First-principles data

Task: estimate the r2SCAN meta-GGA result for tetragonal IrRhMn2 in No. 139.
Answer: volume 14 Å³/atom

Task: estimate the PBE0 result for wurtzite manganese(II) oxide.
Answer: volume 13 Å³/atom
Experiment gives MnO (P63mc) a volume of 13.26 Å³/atom (diffraction).

Q: What does r2SCAN+rVV10 give for hexagonal Ni3Zr2Si in No. 194?
A: The volume is 14 Å³/atom.

Task: estimate the r2SCAN+rVV10 result for trigonal BiPbCsBr6 in No. 149.
Answer: volume 42 Å³/atom